DFT results

At the DFT-PBEsol level, Ti3Ge [Pm-3n] shows a N(E) within ~0.2 eV of E_F of 1.496 states/eV per atom.
According to PET-OMat-S (machine-learned potential), Mn12Si5 [R32, no. 155] has a ΔE_f of -0.30 eV atom⁻¹.
According to MS1, Zn2Ga2N2SO [Pm, no. 6] has a mean atomic volume of 13.5 A^3/atom.
At the DFT (r2SCAN) level, Ir3Au [R-3m, no. 166] shows a ΔE_f of 0.17 eV atom⁻¹.
At the DFT-PBEsol level, 4H-GeC [P63mc] shows a mean atomic volume of 11.9 A^3/atom.
According to AM05+SOC, β-TaRu (under 3 GPa pressure) has a N(E) within ~0.2 eV of E_F of 1.500 states/eV per atom and a mean magnitude of the group velocity on the Fermi surface of 3.430 10⁵ m/s.
At the DFT (r2SCAN) level, CsCl-type PuTe shows a net spin moment of 3.00 Bohr magnetons per atom.
At the hybrid DFT (HSE06) level, CaPt6B2 [P6/mmm] shows a mean atomic volume of 16.2 A^3/atom.
At the PET-OMAD-S (machine-learned potential) level, Cu2InGaS4 [I-42m, no. 121] shows a ΔE_f of -0.56 eV atom⁻¹.
At the hybrid DFT (HSE06) level, B5P2NSb2 [R3m, no. 160] shows a N(E) within ~0.2 eV of E_F of 0.044 states/eV per atom.
In the lab, unstrained YVO4 (I41/amd) shows a volume of 13.28 Å³/atom (diffraction). According to SevenNet-0 (machine-learned potential), scheelite-type YVO4 [I41/a, no. 88] (-3% uniaxial strain parallel to [001]) has a mean atomic volume of 12.1 A^3/atom.
At the hybrid DFT (HSE06) level, Ca2Ag2PbSn3 [Cm, no. 8] (under 0.5 GPa pressure) shows a mean atomic volume of 25.6 A^3/atom.
According to r2SCAN+rVV10, Ge3Te4 [R-3m] (remark: doubtful) has a N(E) within ~0.2 eV of E_F of 0.493 states/eV per atom.
At the DFT-PBEsol level, Co5Al [P-62m, no. 189] (under biaxial strain of +1% in the (0001) plane) shows a mean atomic volume of 10.9 A^3/atom.
At the DFT-PBEsol level, GdSb2O4Cl [P4/mmm, no. 123] shows a ΔE_f of -2.12 eV atom⁻¹.
At the DFT (r2SCAN) level, Ba3La6CoNi2 [P-31m, no. 162] shows a N(E) within ~0.4 eV of E_F of 1.148 states/eV per atom.
According to r2SCAN+D3(BJ), TiV3SSe7 [Pm, no. 6] has a density of 5.363 g/cm3, a mean nearest-neighbor separation of 2.471 Å, a length of lattice vector a of 5.823 Å, a unit cell dimension b of 3.353 Å, a cell length c of 12.46 Å and a β (conventional cell) of 90.16 °.
Experimentally, MnMgGe (P4/nmm) has a volume of 17.14 Å³/atom (diffraction). According to DFT (r2SCAN), MnMgGe [I4mm] has a mean atomic volume of 16.9 A^3/atom.
At the hybrid DFT (HSE06) level, Lu6O3N2 [C2/m, no. 12] (under biaxial strain of -1.5% in the (100) plane) shows a N(E) within ~0.4 eV of E_F of 0.277 states/eV per atom.
According to TM, In4NP3 [P3m1, no. 156] has a mean atomic volume of 22.8 A^3/atom.
At the MACE-MPA-0 (machine-learned potential) level, Ti4PtNiAl6 [Imm2, no. 44] (under biaxial strain of -0.5% in the (001) plane) shows a strain-induced change in total energy of 0.415 meV per atom and a mean biaxial stress (tension positive) of -0.884 GPa.
At the DFT (r2SCAN) level, CuAuIn [Imma, no. 74] shows a ΔE_f of -0.10 eV atom⁻¹.
According to DD-r2SCANH, Ba2TlVO6 [R-3, no. 148] (cell parameters taken from Ba2TlNbO6) has a calculated VBM–CBM gap of 2.37 eV.
At the hybrid DFT (HSE06) level, Ca2LaNbO6 [C2/m, no. 12] shows a calculated minimum direct energy gap of 4.777 eV.